DFT results

MACE-MPA-0 (machine-learned potential) predicts that Ti5IrGa2 (I4/mmm) has a volume of 15.9 Å³ per atom. r2SCAN meta-GGA gives tetragonal GePPt5 (P4/mmm) a formation energy of -0.30 eV per atom. HSE06 hybrid DFT predicts that α-niobium(IV) oxide (+1% equibiaxial strain in (001), other strain components zero) (remark: without LO-TO splitting) has a highest zone-center phonon frequency of 818 cm⁻¹. r2SCAN meta-GGA predicts that WCu2Zn (P4/mmm) (remark: doubtful) has a mean Fermi velocity of 6.834 10⁵ m/s. r2SCAN meta-GGA predicts that orthorhombic Au2GaPb2 (Cmc2_1) (-2.25% uniaxial deformation along [100]) has a lattice constant a of 4.223 Å, a lattice constant b of 13.70 Å, a lattice constant c of 8.912 Å, a density of 11.31 g/cm³, a mean distance to the nearest neighbour of 2.701 Å and a shortest distance from Ga to its first shell of neighbours of 2.574 Å. PBEsol+DMFT predicts that rhombohedral Ga5Ni2RhRu2 (R-3m) (uniaxial strain ∥ [0001]: +1%, transverse dimensions constant) has a largest lasting moment of a d shell in the paramagnet of 0.105 μB, a largest instantaneous moment of a d shell of 1.436 μB and a mass enhancement of the quasiparticles of 1.199. DFT-LDA predicts that cubic H6LiNa2Ni (Fm-3m) has a bulk modulus of 45 GPa. r2SCAN meta-GGA predicts that Cu2SnBi (P-6m2) has a density of states within about 0.4 eV of the Fermi level of 0.359 states/eV per atom and an energy relative to the P-3m1 order with 50% unlike pairs of 1.708 meV/atom. PET-OMat-S (machine-learned potential) predicts that Au7Cu (Fmmm) has a formation energy of -0.01 eV per atom. rVV10 predicts that BiAs7Te12 (Pm) (remark: doubtful: it relaxed to a cell whose proportions differ from the given one's by over 8%) has a formation energy of 0.02 eV per atom. rev-vdW-DF2 predicts that TiZr3S4Se4 (P3m1) (+0.5% uniaxial strain along [1-100]) has a volume of 23.0 Å³ per atom. TASK predicts that ilmenite zinc tin trioxide has a mean electron effective mass of 0.26 electron masses. BEEF-vdW gives orthorhombic Hf2MoN5TiW (Imm2) a density of states within about 0.2 eV of the Fermi level of 0.369 states/eV per atom. rev-vdW-DF2 predicts that CuGaCl4 (P-1) has a theoretical smallest direct gap of 1.735 eV. HSE06 hybrid DFT predicts that monoclinic Ag3C6CsK2 (C2/m) has a density of 3.091 g/cm³, a mean distance to the nearest neighbour of 1.914 Å, a lattice constant a of 12.32 Å, a lattice constant b of 6.452 Å, a lattice constant c of 8.308 Å and a β of the conventional cell of 99.21 °. rVV10 predicts that SnH3BrClF (Pnma) has a mean electron effective mass of 1.80 electron masses. r2SCAN meta-GGA gives tetragonal As2Co5Y2 (P4/mmm) a net magnetic moment of 0.55 μB per atom. Experimentally, Mg2Si (Fm-3m) has a volume of 21.34 Å³/atom (diffraction). r2SCAN meta-GGA predicts that antifluorite dimagnesium silicide has a volume of 21.1 Å³ per atom. r2SCAN+rVV10 gives Ge2SiC (R-3m) (at 0.5 GPa) a density of states within about 0.2 eV of the Fermi level of 0.190 states/eV per atom. HSE06 hybrid DFT gives hexagonal Mg2O5Y2 (P6_3/mmc) (constrained to the Mg2Sc2O5 lattice) a theoretical band gap of 4.64 eV. mBEEF gives monoclinic C5CrMo2W2 (Pm) (ordered, space group Amm2, 0% unlike pairs) (remark: doubtful: it includes the strain energy of another functional's geometry) an energy relative to the Amm2 order with 25% unlike pairs of 1.496 meV/atom. DFT-LDA gives TiIrCoPt (F-43m) a net magnetic moment of 0.27 μB per atom. PET-OMAD-S (machine-learned potential) predicts that monoclinic MgSb4Sr4Zn (Cm) ((001) in-plane biaxial strain of +0.75%) has a volume of 32.2 Å³ per atom. r2SCAN+D3(BJ)-ATM gives tetragonal NaOS2V2 (P4/mmm) a net magnetic moment of 0.00 μB per atom.